Simulation summary

Zr₂NbSe₃Te₂S in Cm
functional: r²SCAN+D3(BJ)
mean bond length between the Nb site and its 6 nearest neighbours: 2.688 angstrom

SnAg₂SrS₃Se in P2₁
functional: HSE06
calculated bandgap: 1.07 eV

RuLi₄O₄ in I4/m
functional: r²SCAN
net magnetization: 0.32 Bohr magnetons per atom

CaGe₂ in P4₂/mnm
functional: r²SCAN
mean atomic volume: 32.7 Å3/atom

KrF2 in Fm-3m
functional: TASK
electronic density of states near the Fermi level (within about 0.2 eV): 3.015 states/eV per atom
mean magnitude of the group velocity on the Fermi surface: 0.915 10⁵ m/s

TiCdO₃ in P-1, at the lattice parameters of CuTiO₃
functional: PBEsol
calculated bandgap: 2.74 eV
measured: unstrained TiCdO3 (Pnma): band gap = 2.8 eV (powder, diffuse reflectance)

CuPt₅P in P4/mmm
functional: LDA
E_form: -0.22 eV per atom

Nb₆Mg₃O₁₁ in P-3m1, (0001) biaxial strain, ε = -0.75%
functional: r²SCAN
calculated minimum direct band gap: 0.995 eV